DFT results

cubic Ti3Sr2Ba2GeO12 (Pn-3m) was studied in GGA-PBEsol, where its mean atomic volume equals 12.0 Å3/atom.

trigonal Cu2Li5Ge2 (P-3m1) was studied in r2SCAN+rVV10, where its mean atomic volume equals 13.6 Å3/atom.

Within r2SCAN+rVV10, orthorhombic IrTcB4 (Pmm2) is found to have a mean atomic volume of 9.2 Å3/atom.

cubic NbBa2TlO6 (Fm-3m) was studied in r²SCAN, where its mean atomic volume equals 15.0 Å3/atom.

As measured, Re2P (Pnma) has a volume of 13.62 Å³/atom (diffraction). Within r²SCAN, orthorhombic Re2P (Pnma) is found to have a mean atomic volume of 13.6 Å3/atom.

Within r²SCAN, PbNbS2 (P63/mmc) is found to have a mean atomic volume of 22.0 Å3/atom.

orthorhombic PbZnK2 (Cmcm) was studied in r2SCAN+rVV10, where its mean atomic volume equals 35.4 Å3/atom.

orthorhombic Sc2LuLaO6 (Pmn2_1) was studied in r²SCAN, where its mean atomic volume equals 12.6 Å3/atom.